Computed values

formula	space group	case	functional	result	measured
Bi₂Te₃	R3̄m, No. 166	-	PET-MAD-S 1.6+D3(BJ) (machine-learned potential)	bulk modulus 28 GPa	bulk modulus 28.1 GPa (powder, equation-of-state fit below 3.2 GPa)
B27 TiSi	-	+0.8% equibiaxial strain in (010)	PET-MAD-S 1.6 (machine-learned potential)	energy difference ΔE with respect to the unstrained lattice 1.451 meV per atom; mean biaxial stress (tension positive) 2.033 GPa	-
MnFe₃	P4/mmm, No. 123	+3% equibiaxial strain in (100)	PET-OMat-S (machine-learned potential)	energy difference ΔE with respect to the unstrained lattice 13.38 meV per atom; mean biaxial stress (tension positive) 6.271 GPa	-
AgFe₂BiO₄	P4/nmm, No. 129	-	PBE+U	a 7.398 Å; lattice parameter c 4.780 Å	-